DFT results

When GeSe2 (germanium diselenide) (No. 164) is calculated with optB88-vdW, the bulk elastic modulus is 31 GPa.
When chalcopyrite silver gallium selenide is calculated with PBE0@PBE, the calculated smallest valence-to-conduction band gap at the same k-point is 1.904 eV. As measured, AgGaSe2 (I-42d) has a band gap of 1.8 eV.
We ran PET-OMat-S (machine-learned potential) on CdGeP2 (cadmium germanium phosphide) (No. 160) (+1.5% biaxial strain parallel to (0001)) and found that its V/N is 24.4 Å³/atom. As measured, unstrained CdGeP2 (I-42d) has a volume of 22.15 Å³/atom (diffraction).
When cubic antiperovskite ZnMn3C is calculated with RPBE, the density of states N(E) averaged over approximately EF ± 0.2 eV is 0.600 states/eV per atom, the spin polarization near the Fermi level is -37.80 % and the largest local spin magnetic moment μ_spin is 2.315 μ_B. As measured, it has an ordered moment of 1.3 μB (powder, for Mn, 295 K, neutron diffraction).
When PtNiAl3 (P3m1) (+1.6% uniaxial strain along [1-100]) is calculated with DFT (PBE), the unit-cell edge length a is 4.189 Å, the length of lattice vector c is 5.074 Å, the crystal density is 7.288 g cm⁻³, the mean distance to the closest neighbouring atom is 2.486 Å, the shortest center-to-vertex distance in the Al coordination polyhedron is 2.459 Å and the longest Al–X distance (X = first-shell neighbor) is 3.126 Å.
We ran B3LYP on ordered In0.75Ga0.25P (No. 215) (with the lattice vectors of In3GaAs4) and found that its calculated smallest valence-to-conduction band gap at the same k-point is 0.952 eV. Experiment gives In0.75Ga0.25P (P63mc) a band gap of 1.6 eV (nanostructure, 10 K, photoluminescence assigned to band-to-band emission).
We ran vdW-DF-C09 on TlRbH2 (P4/mmm) (remark: without LO-TO splitting) and found that its highest phonon wavenumber at q = 0 (without LO–TO splitting) is 730 1/cm.
When ordered LiTa0.5Nb0.5O3 (No. 5) (-1.5% biaxial strain parallel to (001)) is calculated with HSE06@PBE, the calculated VBM–CBM gap is 5.69 eV.
We ran DFT (PBEsol) on Ga3AlSb2As2 (P3m1) and found that its formation energy per atom is -0.17 eV/atom.
We ran rigid-ion Morse (force field) on ordered Sn0.5Si0.5O2 (No. 47) and found that its V/N is 10.2 Å³/atom.
When ordered Mg0.5Zn0.5WO4 (No. 3) (+2% biaxial strain parallel to (001), zero out-of-plane strain) is calculated with PBE0@PBE, the calculated VBM–CBM gap is 5.52 eV.
When AgInS2 (silver indium sulfide) (No. 31) is calculated with r2SCAN meta-GGA, the V/N is 24.9 Å³/atom. As measured, AgInS2 (R-3m) has a volume of 19.76 Å³/atom (diffraction).
We ran DFT (PBEsol) on ordered ZnSe0.5Te0.5 (No. 156) (-0.5% biaxial strain parallel to (11-20)) and found that its strain energy is 0.553 meV/atom and its mean in-plane normal stress in the tension-positive convention is -0.522 GPa.
We ran DFT-LDA on CdBi4Te7 (P-3m1) (remark: doubtful: it includes the strain energy of another functional's geometry) and found that its formation energy per atom is -0.20 eV/atom.
We ran PBEsol+U on Gd2CF2 (No. 164) and found that its largest local spin magnetic moment μ_spin is 7.012 μ_B.
When AuAlAsI (R3m) is calculated with GLLB-SC, the calculated VBM–CBM gap is 1.72 eV.
When W2TaZrSi8 (No. 21) (-1% [100] uniaxial strain) is calculated with DFT (PBEsol), the V/N is 14.2 Å³/atom.
When β-magnesium chloride (No. 164) (+1% biaxial strain parallel to (0001)) is calculated with r2SCAN meta-GGA, the reciprocal of the direction-averaged inverse hole effective mass is 1.303 m_e.
When Ga3B3N4P2 (No. 156) (at 1.5 GPa) is calculated with DFT-LDA, the density of states N(E) averaged over approximately EF ± 0.4 eV is 0.246 states/eV per atom.
When RuAl2Co (Fm-3m) is calculated with r2SCAN meta-GGA (remark: doubtful), the density of states N(E) averaged over approximately EF ± 0.2 eV is 0.365 states/eV per atom.
When ordered TiGa0.5Al0.5 (No. 25) (+3% [100] uniaxial strain) is calculated with rev-vdW-DF2, the density of states N(E) averaged over approximately EF ± 0.4 eV is 0.779 states/eV per atom.
When Rh2ThSi2 (No. 139) (+2.4% biaxial strain parallel to (100)) is calculated with DFT (PBEsol), the density of states N(E) averaged over approximately EF ± 0.2 eV is 0.518 states/eV per atom, the strain energy is 16.60 meV/atom and the mean in-plane normal stress in the tension-positive convention is 6.374 GPa.
When Al4PAs3 (Cm) (-0.75% biaxial strain in the (001) plane) is calculated with DFT (PBEsol), the V/N is 22.1 Å³/atom.
We ran AM05 on NaCu2Br3 (Cmcm) and found that its minimum optical phonon frequency ω_min at the Γ point (imaginary modes negative) is -54.34 1/cm.
We ran revPBE on NbTiGe2Si2 (No. 5) (-0.8% biaxial strain parallel to (100)) and found that its density of states N(E) averaged over approximately EF ± 0.2 eV is 0.286 states/eV per atom.
When pyrargyrite (silver thioantimonite) is calculated with PET-OMAD-S (machine-learned potential), the V/N is 21.3 Å³/atom. Experimentally, Ag3SbS3 (R3c) has a volume of 21.91 Å³/atom (diffraction).
We ran DFT (PBE) on eta2-CuAl (-1.2% biaxial strain parallel to (100)) and found that its V/N is 13.9 Å³/atom. In experiments on unstrained CuAl (C2/m), the volume is 14.03 Å³/atom (diffraction).
When SrHfO3 (strontium hafnate) (No. 74) (+3% biaxial strain parallel to (001), zero out-of-plane strain) is calculated with DFT (PBE) (remark: doubtful), the reciprocal of the direction-averaged inverse hole effective mass is 2.195 m_e.
When 4H-zinc sulfide (No. 186) is calculated with DFT (PBEsol), the formation energy per atom is -0.81 eV/atom. In experiments on ZnS (phase not stated), the formation enthalpy is -205.98 kJ/mol (298.15 K).
When ordered PbS0.25Se0.75 (No. 187) is calculated with PET-OMat-S (machine-learned potential), the formation energy per atom is -0.49 eV/atom.
When AlTiNbC (No. 187) is calculated with DFT (PBE), the calculated VBM–CBM gap is 0.00 eV.
When Mn3AlC (Pm-3m) is calculated with DFT (PBEsol), the density of states N(E) averaged over approximately EF ± 0.2 eV is 0.726 states/eV per atom, the spin polarization near the Fermi level is -37.91 % and the largest local spin magnetic moment μ_spin is 1.104 μ_B. Experimentally, Mn3AlC (Pm-3m) has an ordered moment of 1.25 μB (perovskite type, for Mn).